Computed values

According to r2SCAN, triclinic VHf15Zn16O48 in P1 (remark: the magnetic order is undecided) has a largest atomic moment of 0.77 μB, a magnetisation of 0.01 T and a lead of parallel spins over the best other order of 0.0 meV per magnetic atom.
At the r2SCAN level, hexagonal BaGeSi3O9 in P-6c2 (species: O2) shows an energy to give off O2 of 5.75 eV per molecule and a mass that the first step gives off as O2 of 7.3 %.
At the HSEsol level, AgAlS2 in P3m1 shows a formation energy of -0.9 eV/atom.
At the r2SCAN+rVV10 level, a neutral Cd vacancy in chalcopyrite CdSiAs2 in I-42d shows a change of the net moment by a vacancy of 0.00 μB.
According to r2SCAN, tetragonal Sn2Cu2Ba in P4/nmm has a net magnetic moment of 0.0 μB/atom.
According to RPBE, a (0 0 1)-oriented orthorhombic RhNiLa2 surface in Amm2 has an adsorption energy of O by RPBE of -1.63 eV, an adsorption energy of OH by RPBE of -1.41 eV and an adsorption energy of O less that of OH by RPBE of -0.21 eV.
According to r2SCAN+rVV10, monoclinic Mo2FeAgO8 in P2/c has a bulk modulus of 122 GPa.
At the r2SCAN level, orthorhombic Ga3O3N in Ima2 shows a formation energy of -1.6 eV/atom.
At the DD-r2SCANH with spin-orbit coupling level, zinc-blende AlAs in F-43m shows an excess of the least direct gap over the band gap by DD-r2SCANH of 0.93 eV.
At the r2SCAN level, the (10-12) surface of CaCd7O8 in P-6m2 shows a surface energy of 0.9 J/m2.
At the PBEsol level, zinc-blende InP shows a volume of 25 Å³/atom. As measured, it has a volume of 25.27 Å³/atom (diffraction).
At the r2SCAN+rVV10 level, GdBiSe3 in Pnma shows a net magnetic moment of 0.0 μB/atom.